PW91 predicts that the (10-10) surface of Ge3Si in P63mc (10.4 Å film, hydrogen-capped) has a calculated lowest direct band-gap energy E_dir of 0.826 eV. HSE06@PBE gives a (110)-oriented slab of PbSe (approximately 9 Å thick, with Ge on the outermost Pb sites) a calculated lowest direct band-gap energy E_dir of 1.133 eV. rVV10 predicts that HfSSe in No. 156 has a calculated lowest direct band-gap energy E_dir of 1.626 eV. HSE predicts that HfTiO4 in No. 11 has a calculated lowest direct band-gap energy E_dir of 5.309 eV. PW91 gives Na2TaNbO6 in No. 148 a calculated lowest direct band-gap energy E_dir of 2.345 eV. B3LYP gives the (110) surface of MgZn4O5 in I4/mmm (4.3 Å film) a calculated lowest direct band-gap energy E_dir of 3.543 eV. In experiments on Zn0.8Mg0.2O (alloy, Fm-3m), the smallest direct gap is 4.73 eV (film, abstract says band gap). HSE06@PBE predicts that a free-standing 2D crystal of LiOH in No. 129 (number of layers: 2) has a calculated lowest direct band-gap energy E_dir of 5.557 eV. PBE+D3(BJ) predicts that a (11-20)-oriented MgCd2Te3 surface in No. 156 (9.3 Å thick) has a calculated lowest direct band-gap energy E_dir of 1.740 eV.